r²SCAN gives AsP in P213 a mean atomic volume of 22 Å^3/atom.

r²SCAN gives Mn4Ni3Cu3Si2 in Amm2 a mean atomic volume of 12 Å^3/atom.

r²SCAN predicts that BaReF6 in R-3 has a mean atomic volume of 14 Å^3/atom.

r²SCAN gives TiFeH3 in Cmcm a mean atomic volume of 7 Å^3/atom.

GGA-PBEsol predicts that Mn2LiKO5 in P1 has a mean atomic volume of 12 Å^3/atom.

r2SCAN+D4 gives BiAsBr5Cl in P-1 a mean atomic volume of 34 Å^3/atom.

r2SCAN+U gives Mn3Li2F12 in R-3 a mean atomic volume of 11 Å^3/atom.

GGA-PBE predicts that orthorhombic CuS in Cmcm has a mean atomic volume of 17 Å^3/atom. In experiments on CuS (Cmcm), the volume is 16.71 Å³/atom (8 K, diffraction).